Calculated properties

formula & symmetry & case & experimental value & method & remark & result \\
\hline
Na2Be3S4 & P-6m2 & +2.4% biaxial strain in the (0001) plane & - & PET-OMat-S (machine-learned potential) & - & cell volume per atom 21 Å³/atom \\
Zr3HfO8 & #12 & pressurized to 16 GPa & - & DFT (r2SCAN) & - & calculated lowest direct band-gap energy E_dir 4.391 eV \\
Al2ScInO6 & #14 & -1% equibiaxial strain in (001) & - & DFT (r2SCAN) & - & cell volume per atom 11 Å³/atom \\
Ti2PbBaO6 & #107 & (110) plane strained biaxially by +2%, remaining dimensions unchanged & - & DFT-PBEsol & - & calculated lowest direct band-gap energy E_dir 2.137 eV \\
Bi3Sb5 & #8 & Cm configuration, 58% heteroatomic pairs & - & SevenNet-l3i5 (machine-learned potential) & - & ΔHf 0.0 eV/atom \\
HfZrSr2O6 & #87 & +3% equibiaxial strain in (110) & - & PET-OMat-S (machine-learned potential) & - & E(ε) − E(0) 25.77 meV atom⁻¹; mean in-plane stress (negative in compression) 9.281 GPa \\
AlBi2ScO6 & #146 & - & - & vdW-DF-C09 & - & reciprocal of the direction-averaged inverse hole effective mass 0.958 m_0; G_VRH 56.21 GPa; Hill Young's modulus EH 150.0 GPa; single-crystal elastic constant C11 265.7 GPa; single-crystal elastic constant C12 145.5 GPa \\
A15 IrNb3 & - & -2.4% equibiaxial strain in (001) & unstrained IrNb3 (Pm-3n): volume 16.92 Å³/atom (diffraction) & DFT (r2SCAN) & - & cell volume per atom 16 Å³/atom \\
Sb2Se3 & P21/m & - & Sb2Se3 (Pnma): formation enthalpy -128 kJ/mol (at 298.15 K, by direct synthesis calorimetry) & DFT-PBEsol & doubtful: it includes the strain energy of another functional's geometry & ΔHf -0.2 eV/atom \\
AlSc2Ga3PN5 & #143 & +4.5% equibiaxial strain in (11-20) & - & DFT-PBEsol & - & unit cell dimension c 5.568 angstrom; theoretical density 4.231 g/cm3; mean nearest-neighbour distance 2.012 angstrom; smallest first-neighbour distance of phosphorus 2.349 angstrom; distance from phosphorus to the furthest atom in its first coordination sphere 2.804 angstrom; strain perpendicular to the (11-20) plane -3.475 % \\
GaSb & #123 & lattice parameters set to AlSb values & - & DFT-PBE & - & wavenumber of the lowest-lying optical phonon at the Brillouin zone centre (negative if imaginary) 79.38 cm-1 \\
Ti2CaBaO6 & #123 & +0.75% equibiaxial strain in (001) & - & DFT-PBEsol & doubtful & reciprocal of the direction-averaged inverse hole effective mass 1.148 m_0 \\
Mn3TeO6 & #146 & - & - & DFT-PBEsol & - & maximum site-projected spin moment 4.345 μ_B \\
MnFe2Pt3Ni6 & Pmm2 & +3.6% biaxial strain in the (100) plane & - & LAK & - & DOS within ~0.4 eV of EF 0.452 states/eV per atom; spin polarisation of the electronic states near the Fermi level -39.10 %; maximum site-projected spin moment 3.867 μ_B \\
NbZrHf2O8 & #25 & +2% axial strain in the [100] direction & - & DFT-PBEsol & - & distance from zirconium to the furthest atom in its first coordination sphere 2.087 angstrom; average lateral strain -0.624 % \\
CoGa3 & P42/mnm & -0.5% uniaxial strain along [001] & unstrained CoGa3 (P42/mnm): volume 15.60 Å³/atom (diffraction) & DFT-PBE & - & cell volume per atom 16 Å³/atom \\